Computed values

- LaSc<sub>2</sub>In<sub>2</sub>N<sub>5</sub> (Imm2), in the YSc<sub>2</sub>In<sub>2</sub>N<sub>5</sub> lattice: hybrid DFT (HSE06) calculated band gap 1.71 eV
- ordered Mg<sub>0.4</sub>Cd<sub>0.6</sub>S<sub>0.8</sub>Se<sub>0.2</sub> (Imm2), (001) biaxial strain, ε = -0.75%: HSEsol calculated band gap 2.48 eV
- ordered SnS<sub>0.25</sub>Se<sub>0.75</sub> (R-3m), -3.6% uniaxial deformation along [1-100]: vdW-DF-C09 calculated band gap 0.00 eV; vs experiment: unstrained SnS0.25Se0.75 (alloy, Pnma): band gap 0.99 eV (77 K)
- AlGa<sub>2</sub>NAs<sub>2</sub> (Imm2), +0.75% uniaxial deformation along [100]: M08-SO calculated band gap 2.62 eV
- HfZrCTe (P6<sub>3</sub>mc): hybrid DFT (HSE06) calculated band gap 0.00 eV
- SnHfO<sub>3</sub> (R3m), (0001) biaxial strain, ε = -1.5%: hybrid DFT (HSE06) calculated band gap 3.75 eV
- SrCu3Ag2 (P6/mmm): vdW-DF-cx calculated band gap 0.00 eV
- Ba<sub>3</sub>VSe<sub>5</sub> (I4/mcm): M06-2X calculated band gap 2.92 eV
- PtO<sub>2</sub>F<sub>2</sub> (P-1): DD-r2SCANH calculated band gap 2.91 eV
- Al2S2Se (I41md): hybrid DFT (HSE06) calculated band gap 3.85 eV
- MnF3 (R-3c), on the lattice of CoF3: r2SCAN+rVV10 calculated band gap 0.00 eV
- Ta<sub>4</sub>Ti<sub>2</sub>C<sub>3</sub> (P3m1): DFT (r2SCAN) calculated band gap 0.00 eV
- ordered Mg<sub>0.75</sub>Zn<sub>0.25</sub>O (R-3m), +1.6% strain along [1-100], no Poisson relaxation: DFT (PBEsol) calculated band gap 3.13 eV
- ordered Sn<sub>0.125</sub>Si<sub>0.875</sub> (Cm), (001) biaxial strain, ε = -1.6%: GFN1-xTB (tight binding) (remark: doubtful: the gap is so narrow that the bands may be crossed or inverted) calculated band gap 0.05 eV
- chalcostibite CuSbS<sub>2</sub>, (001) biaxial strain, ε = -0.5%: DFT (PBEsol) calculated band gap 0.64 eV; vs experiment: unstrained CuSbS2 (Pnma): band gap 1.5 eV
- ordered Sn<sub>0.25</sub>Si<sub>0.75</sub> (Pmmn), (010) biaxial strain, ε = -0.75%: B1WC calculated band gap 0.88 eV